Calculated properties

## 2H-TaSe2 in P63/mmc
HSE06+D3(BJ) results
wavenumber of the lowest-lying optical phonon at the Brillouin zone centre (negative if imaginary): 22.64 1/cm

## Cd$_{2}$SeTe in I$\bar{4}$2d, no. 122, at 1.5 GPa
WC results
average volume per atom: 30 Å^3/atom

## WScMg$_{2}$S$_{6}$ in R3, no. 146
HSE06 results
average volume per atom: 20 Å^3/atom

## Ag$_{2}$SrBaS$_{2}$Se in Cm, no. 8, at 3 GPa
r2SCAN results
wavenumber of the lowest-lying optical phonon at the Brillouin zone centre (negative if imaginary): 58.06 1/cm
relative permittivity ε$_{r}$ (electronic contribution, averaged over directions): 6.359
n$_{∞}$ (orientational average): 2.522

## ScCsTe$_{2}$ in P6$_{3}$/mmc, no. 194
MACE-MPA-0 (machine-learned potential) results
average volume per atom: 37 Å^3/atom

## Be5Se2Te3 in I-4m2
PET-OMat-S (machine-learned potential) results
wavenumber of the lowest-lying optical phonon at the Brillouin zone centre (negative if imaginary): 67.90 1/cm
direction-averaged lattice contribution to the thermal conductivity at 300 K: 34.42 W/(m K)
κ$_{ph}$(300 K) perpendicular to the c axis: 41.27 W/(m K)
directionally averaged lattice thermal conductivity at 300 K without isotope scattering: 46.37 W/(m K)

## AgBS$_{2}$ in C2/c, no. 15, biaxial ε$_{∥}$ = -3%, (001) plane
r2SCAN+D3(BJ) results
remark: doubtful: it relaxed to a cell whose proportions differ from the given one's by over 8%
average volume per atom: 18 Å^3/atom

## Lu2Cl3I3 in P-6
LDA results
hole conductivity effective mass (directional harmonic mean): 0.408 m₀

## W4VRu in P4/mmm
optPBE-vdW results
average volume per atom: 15 Å^3/atom

## CdAgGaSe2S in P1
r2SCAN results
ΔE$_{f}$: -0.6 eV atom⁻¹

## NbAsS in Immm, no. 71
HSE06 results
ΔE$_{f}$: -0.8 eV atom⁻¹

## CdMgGe$_{2}$As$_{4}$ in I$\bar{4}$, no. 82
SCAN results
average volume per atom: 25 Å^3/atom

## L12 zirconium trialuminide in Pm$\bar{3}$m, no. 221, at 6 GPa
PBEsol results
remark: without LO-TO splitting
highest Γ-point phonon frequency: 357 1/cm

## HfNb$_{3}$Ta$_{2}$C$_{6}$ in P3m1, no. 156
LDA results
DOS within ~0.4 eV of E$_{F}$: 0.320 states/eV per atom

## AlPSiS in P3m1, no. 156
r2SCAN+D3(BJ) results
wavenumber of the lowest-lying optical phonon at the Brillouin zone centre (negative if imaginary): 99.19 1/cm
direction-averaged lattice contribution to the thermal conductivity at 300 K: 46.41 W/(m K)
κ$_{ph}$(300 K) perpendicular to the c axis: 67.86 W/(m K)
c-axis component of the lattice thermal conductivity tensor at 300 K: 3.527 W/(m K)
directionally averaged lattice thermal conductivity at 300 K without isotope scattering: 47.33 W/(m K)

## Tl$_{2}$H$_{2}$I$_{3}$Br in Fmm2, no. 42, biaxial ε$_{∥}$ = +0.5%, (001) plane
HISS results
calculated direct band gap: 3.001 eV
energy difference ΔE with respect to the unstrained lattice: 0.141 meV atom⁻¹
half-trace of the in-plane stress tensor (compression negative): 0.135 GPa

## AuPtIrTi in Pmmm, no. 47, constrained to the TiIrPtNi lattice
HSE06 results
DOS within ~0.2 eV of E$_{F}$: 0.158 states/eV per atom
average electron speed at the Fermi level: 5.394 10⁵ m/s

## BaAlInSe2Te2 in Ama2
r2SCAN+D3(BJ)-ATM results
electron effective mass m*: 0.43 m₀

## NiCoZrSi$_{2}$ in I$\bar{4}$m2, no. 119, ε_[001] = -1%, uniaxial
HSE06 results
average volume per atom: 14 Å^3/atom

## ZnLiFrTeSe in C222$_{1}$, no. 20
r2SCAN results
electron effective mass m*: 0.19 m₀

## BaCu2Se2 in P-3m1
GAM results
average volume per atom: 25 Å^3/atom
lab value: BaCu2Se2 (Pnma): volume = 21.78 Å³/atom (diffraction)

## Ga$_{4}$Co$_{3}$Ti in P4/mmm, no. 123
r2SCAN results
ΔE$_{f}$: -0.3 eV atom⁻¹

## Sn$_{2}$Ni$_{2}$PbO$_{7}$ in I4/mmm, no. 139
PBEsol results
remark: not the ground state
bulk modulus B$_{0}$: 160 GPa

## titanium in P6/mmm, no. 191, ε_[0001] = -1.5%, uniaxial
r2SCAN results
mean transverse normal strain: 0.265 %

## Pd$_{4}$Se in P$\bar{4}$2$_{1}$c, no. 114, uniaxial ε_[001] = +3.6%, ε$_{⊥}$ = 0
r2SCAN results
wavenumber of the lowest-lying optical phonon at the Brillouin zone centre (negative if imaginary): 63.07 1/cm

## PbB2ZrO6 in R-3
SevenNet-l3i5 (machine-learned potential) results
average volume per atom: 13 Å^3/atom

## Rh$_{7}$V in Fm$\bar{3}$m, no. 225
SCAN results
DOS within ~0.2 eV of E$_{F}$: 0.888 states/eV per atom

## Al$_{2}$BP$_{2}$As in P3m1, no. 156, biaxial ε$_{∥}$ = -1.5%, (10$\bar{1}$0) plane
PET-MAD-S 1.6+D3(BJ) (machine-learned potential) results
average volume per atom: 18 Å^3/atom

## ZnZr$_{2}$Ag$_{2}$ in I4/mmm, no. 139
PET-MAD-S 1.6 (machine-learned potential) results
C$_{44}$: 52.58 GPa
ν$_{VRH}$: 0.376

## AlCuSeTe in I2$_{1}$2$_{1}$2$_{1}$, no. 24
HSEsol+SOC results
calculated electronic band gap: 1.6 eV

## Zr$_{4}$SbC$_{2}$As in P$\bar{6}$m2, no. 187
r2SCAN results
ΔE$_{f}$: -1.1 eV atom⁻¹

## HfSi$_{2}$S$_{6}$ in P$\bar{3}$1m, no. 162
HSE06+D3(BJ) results
remark: doubtful: it includes the strain energy of another functional's geometry
E$_{mix}$ (ref. SiS$_{2}$ and HfS$_{2}$, both P$\bar{3}$m1): 100.2 meV atom⁻¹